We ran HSE06 on Pb2BrF3 (Pmn21) and found that its calculated VBM–CBM gap is 4.4 eV.

When FeNi3 (R-3m) is calculated with r2SCAN, the E_f is -0.1 eV/atom.

We ran r2SCAN linear response on BaReO3 (Pm-3m) and found that its linear-response magnon bandwidth W is 348 meV, its Weiss constant θ from linear-response Jij is -1110 K and its linear-response magnon speed is 122.1 km/s.

When LiAl(CN2)2 (C2/m) is calculated with PBEsol, the calculated smallest direct band-gap energy Eg,dir is 3.65 eV.

We ran r2SCAN+rVV10 on Pa2FeSb4 (P-4m2) and found that its largest local moment is 2.07 μ_B, its magnetic polarization J is 0.00 T, its magnitude of the spin polarization at the Fermi level is 0.0 % and its energy of the lowest non-ferromagnetic order relative to the ferromagnetic state is -19.9 meV per magnetic atom.

When Cs2PtO4 (I4/mmm) is calculated with r2SCAN+rVV10, the calculated smallest direct band-gap energy Eg,dir is 0.58 eV.

We ran HSEsol on Cs2ZnBrCl3 (P21/m) and found that its calculated VBM–CBM gap is 5.8 eV.

When KRh3Pb2 (P6/mmm) is calculated with r2SCAN, the net spin moment is 0.0 μB/atom.

We ran HSE06 on CsRb2BiF6 (R3) and found that its calculated smallest direct band-gap energy Eg,dir is 6.23 eV.

We ran PBE on NiPt4Ga3 (Pbam) and found that its net spin moment is 0.0 μB/atom.

When LaN (Cmcm) is calculated with PBE, the mean atomic volume is 21 Å3/atom. When LaN (Fm-3m) is measured, the volume is 18.62 Å³/atom (diffraction).

When TlAlSe2 (I4/mcm) is calculated with HSE06, the E_f is -0.9 eV/atom.

When CuBe3 (P63/mmc) is calculated with PBE, the net spin moment is 0.0 μB/atom.

We ran r2SCAN on CsNaO2 (Pmmn) and found that its theoretical density is 4.32 g cm⁻³ and its cohesive energy is 2.98 eV/atom.

When NaV2O4 (P2/c) is calculated with r2SCAN+rVV10, the bulk modulus K is 85 GPa.

We ran HSE06 on K3P7 (P31m) and found that its calculated VBM–CBM gap is 2.0 eV.

When Mg4Ni2PtO8 (Pmmm) is calculated with r2SCAN+U, the calculated smallest direct band-gap energy Eg,dir is 2.22 eV.

We ran vdW-DF-cx on LuAgTe2 (P3m1) and found that its theoretical density is 7.46 g cm⁻³ and its energy above the convex hull of competing phases is 56 meV atom⁻¹. When it is measured, the density is 8.06 g/cm³ (trigonal, CuScS2 type, X-ray).

When OsSn4As4 (P1) is calculated with r2SCAN, the calculated VBM–CBM gap is 0.5 eV.

We ran r2SCAN+U+rVV10 on cubic RbMnCl3 and found that its calculated VBM–CBM gap is 4.7 eV.

We ran PBE on HfTiMo (Cmcm) and found that its shear modulus μ is 42 GPa and its E-modulus is 115 GPa.

We ran r2SCAN+rVV10 on CsMnI3 (P63/mmc) and found that its net spin moment is 0.0 μB/atom.

We ran r2SCAN+rVV10 on RbFeBeAs2 (Pmmn) and found that its largest local moment is 2.87 μ_B, its magnetic polarization J is 0.00 T, its magnitude of the spin polarization at the Fermi level is 0.0 % and its energy of the lowest non-ferromagnetic order relative to the ferromagnetic state is -196 meV per magnetic atom.

We ran r2SCANh on CdAlPS (I212121) and found that its calculated VBM–CBM gap is 2.7 eV.